Formula & Symmetry & Case & measured & Theory & Remark & Result \\
\hline
Tl4F3Br & Pmmm & - & - & vdW-DF-cx & - & electron effective mass m* 0.35 mₑ \\
Ge4SiC5 & R3m & - & - & r2SCAN+rVV10 & - & computed band gap 0.00 eV \\
PdFe intermetallic & Pm-3m & - & - & DFT-PBEsol & not the ground state; without LO-TO splitting & highest Γ-point phonon frequency 185 cm⁻¹ \\
Al4Se4BrClI2 & P1 & on the lattice of Al4Te4BrClI2 & - & B3LYP & - & computed band gap 3.15 eV \\
Cd2GeSe4 & Aem2 & - & - & MACE-MPA-0 (machine-learned potential) & - & average volume per atom 28.7 Å^3/atom \\
CuHg2AlSe4 (copper mercury aluminum selenide) & Cm & ε_[001] = +2%, uniaxial & - & PET-MAD-S 1.6 (machine-learned potential) & - & strain energy per atom 0.883 meV/atom; uniaxial stress (tension positive) -0.090 GPa \\
Ga7NP3As3 & R3m & at p = 3 GPa & - & MACE-MPA-0 (machine-learned potential) & - & average volume per atom 20.0 Å^3/atom \\
MoFeIr2 intermetallic & P4/mmm & ε_[001] = -2.4%, uniaxial & - & DFT (r2SCAN) & - & average volume per atom 13.4 Å^3/atom \\
C6N6O3 & P21 & (001) biaxial strain, ε = +0.75% & - & r2SCAN+rVV10 & - & average volume per atom 12.6 Å^3/atom \\
Sc4Sb2PS & P4/mmm & in the Sc4Sb2PSe lattice & - & DFT-PBEsol & - & D(E) averaged from about 0.2 eV below to about 0.2 eV above EF 0.288 states/eV per atom \\
SrCu intermetallic & Pm-3m & - & - & DFT-PBEsol & - & speed of sound (longitudinal, polycrystalline) 3.437 km/s; transverse acoustic velocity vT in polycrystalline form 1.940 km/s; θD from elastic constants 219.3 K \\
BaCuO2 & P4/nmm & - & - & DFT-PBEsol & - & computed band gap 0.00 eV \\
Ga5AlP4As2 & Cm & - & - & DFT (r2SCAN) & - & average volume per atom 21.1 Å^3/atom \\
chalcopyrite CuAlSe2 & - & ε_[001] = -0.5%, uniaxial & - & hybrid DFT (HSE06) & - & electron effective mass m* 0.16 mₑ \\
FePt2Ni8 intermetallic & C2/m & - & - & DFT (r2SCAN) & - & enthalpy of formation -0.09 eV atom⁻¹ \\
CsHBr2 & I4/mcm & - & - & hybrid DFT (HSE06) & - & average volume per atom 36.0 Å^3/atom \\
MoOF4 & C2/c & - & MoOF4 (P21/c): formation enthalpy = -1377 kJ/mol & rVV10 & doubtful: two programs disagree under rVV10 & enthalpy of formation -2.55 eV atom⁻¹ \\
Cs2PdH6 (cesium palladium hydride) & Fm-3m & - & - & hybrid DFT (HSE06) & - & bulk modulus 12 GPa \\
LiNCO & R3m & - & - & evGW@r2SCAN & - & computed band gap 8.89 eV \\
Ag2ScAlS2Te2 & C2 & - & - & hybrid DFT (HSE06) & - & ρ 4.605 g/cc; mean NN distance 2.471 Å; a-axis lattice constant 8.504 Å; b-axis lattice constant 11.71 Å; cell parameter along the c axis 6.115 Å; β (conventional cell) 134.0 degrees \\
Sr2Ag2CoO2Se2 & I4/mmm & - & a = 4.102, c = 19.427 Å (298 K, powder neutron diffraction) & DFT (r2SCAN) & - & ρ 6.483 g/cc; mean NN distance 2.493 Å; a-axis lattice constant 4.083 Å; cell parameter along the c axis 19.66 Å; mean Co-site bond distance (CN = 4) 2.041 Å \\
HfCoGa2 intermetallic & Cmcm & (100) biaxial strain, ε = +1% & - & N12 & - & D(E) averaged from about 0.2 eV below to about 0.2 eV above EF 0.457 states/eV per atom \\
MoRu5 intermetallic & Cmmm & (001) biaxial strain, ε = -2% & - & DFT (r2SCAN) & - & largest Ru–ligand distance in the first coordination shell 2.723 Å; out-of-plane strain normal to (001) 2.255 % \\
Nb3Ru & Cmcm & +2% biaxial strain in the (001) plane & - & WC & - & D(E) averaged from about 0.2 eV below to about 0.2 eV above EF 0.617 states/eV per atom \\